Simulation summary

| formula | space group | system | functional | remark | result | lab value |
|---|---|---|---|---|---|---|
| BaO6SrTa2 | Amm2, #38 | - | HSE | - | calculated band-gap energy 0.0 eV | - |
| 2H-barium cobaltate | P6_3/mmc, #194 | biaxially strained by -1% in the (0001) plane | PET-OMat-S (machine-learned potential) | - | mean atomic volume 13 Å³/atom | unstrained BaCoO3 (P-6m2): volume 13.11 Å³/atom (diffraction) |
| Heusler Ag2LiSn | Fm-3m, #225 | - | GGA-PBEsol | - | ρ_calc 8.064 g/cm3; mean NN distance 2.837 Å; lattice parameter along the a axis 6.551 Å; mean distance d_avg of the 8 nearest atoms from the Ag site 2.837 Å | a = 6.592 Å (293 K, diffraction) |
| Rb3VTi7O17 | Cm | - | PBE+U | - | maximum local spin moment 1.850 μ_B | - |
| V2AlC MAX phase | P63/mmc | - | WC | doubtful: it includes the strain energy of another functional's geometry | ΔEf -0.6 eV atom⁻¹ | formation enthalpy -188 kJ/mol (give or take 0.037, at 298 K, from a reaction's equilibrium temperature) |
| As3Ga5P2 | Cm, #8 | uniaxial strain ε = +1.5% along [100] | HSE06@PBE | - | calculated band-gap energy 1.7 eV | unstrained GaAs0.6P0.4 (alloy, F-43m): band gap 1.91 eV (300 K) |
| Ni4AgCuIn2 | Pm | - | AM05 | doubtful: it includes the strain energy of another functional's geometry | ΔEf 0.0 eV atom⁻¹ | - |
| InLuO3 | R-3c, #167 | - | r²SCAN | - | mean atomic volume 14 Å³/atom | - |
| SnSi7 | P3m1 | - | GFN1-xTB (tight binding) | doubtful: the gap is so narrow that the bands may be crossed or inverted | calculated minimum direct energy gap 0.390 eV | - |
| CsPbIClBr | Pmmm | +3% shear strain between [010] and [100] | GGA-PBEsol | - | mean NN distance 3.142 Å; min. Cl–1NN distance 2.802 Å; maximum distance from Cl to its first-shell neighbors 2.802 Å | - |
| C3GeSi3Sn | P3m1, #156 | uniaxial strain ε = -0.5% along [1-100] | MACE-MPA-0 (machine-learned potential) | doubtful: it relaxed to a cell whose proportions differ from the given one's by over 8% | mean atomic volume 14 Å³/atom | - |
| Zn2SSe | P-4m2 | - | HSE06@PBE | - | calculated band-gap energy 2.5 eV | - |
| Al2FeMn | P4/mmm, #123 | - | PET-OMat-S (machine-learned potential) | - | minimum optical phonon frequency ω_min at the Γ point (imaginary modes negative) 210.3 cm⁻¹ | - |
| InN4Sc2Y | R-3m, #166 | uniaxial strain ε = -2.4% along [0001] | GGA-PBEsol | without LO-TO splitting | ω_max(Γ) 615 cm⁻¹ | - |
| FeMnPt6 | P4/mmm, #123 | - | GGA-PBEsol | - | mean atomic volume 14 Å³/atom | - |
| AlN2Sc | P3m1, #156 | - | GGA-PBE | - | total (electronic + ionic) dielectric constant 12 | - |
| CNNbTa | Amm2, #38 | initial symmetry Pm | GGA-PBEsol | - | ΔEf -0.9 eV atom⁻¹ | - |
| Ge3MnS2Se2 | Imm2, #44 | biaxially strained by -3% in the (001) plane | GGA-PBE | - | maximum distance from Mn to its first-shell neighbors 2.929 Å; lattice strain perpendicular to the (001) planes 1.189 % | - |
| α-quartz silicon(IV) oxide | - | uniaxial strain ε = -1% along [0001] | GGA-PBE | - | mean atomic volume 12 Å³/atom | unstrained SiO2 (P3221): volume 12.57 Å³/atom (diffraction) |
| Cu3Pt2 | R-3m, #166 | biaxially strained by -1% in the (11-20) plane | GGA-PBE | doubtful | average of the two in-plane principal stresses (tension taken as positive) -3.202 GPa | - |
| alpha-MnS | Fm-3m | - | WC | not the ground state | θD^el 396.8 K | Debye temperature 318 K (diffraction, neutral-atom scattering factors, X-ray Debye-Waller factors) |
| Ga3AlAs3Sb | Pmm2 | - | rSCAN | - | calculated minimum direct energy gap 0.774 eV | - |
| BC2N | P222_1, #17 | biaxially strained by -0.8% in the (010) plane | GGA-PBEsol | - | maximum distance from N to its first-shell neighbors 1.576 Å; lattice strain perpendicular to the (010) planes 0.258 % | - |
| Ga4SSe3 | P3m1, #156 | - | PET-OMAD-S+D3(BJ) (machine-learned potential) | - | mean atomic volume 22 Å³/atom | - |
| CaNi2Si2 | I4/mmm, #139 | P = 6 GPa | GGA-PBE | - | N(E) within ~0.2 eV of EF 0.593 states/eV per atom | - |
| Cs2Te3 | Cmc2_1, #36 | - | GGA-PBEsol | - | ΔEf -0.8 eV atom⁻¹ | - |
| AlFeNSb | P3m1, #156 | - | PW91 | - | calculated band-gap energy 0.0 eV | - |
| Cl4CuGa | Cmmm, #65 | - | PBE+D3(BJ) | - | ρ_calc 3.655 g/cm3; mean NN distance 2.396 Å; lattice parameter along the a axis 7.919 Å; lattice parameter b 8.854 Å; lattice constant c 3.565 Å; average distance from the Cl site to the atoms in its nearest-neighbour shell 2.404 Å | - |
| ReSSe | - | sheet | GGA-PBEsol | doubtful | WF 4.3 eV | - |
| Al2O6ScY | I-42m, #121 | - | r²SCAN | - | mean atomic volume 10 Å³/atom | - |
| Al2PSb | R3m, #160 | - | GGA-PBE | - | hole effective mass (harmonic mean over directions) 0.222 m₀ | - |
| CoFe | Amm2, #38 | biaxially strained by +1.2% in the (100) plane | EAM (force field) | - | mean atomic volume 12 Å³/atom | unstrained CoFe (Pm-3m): volume 11.66 Å³/atom (diffraction) |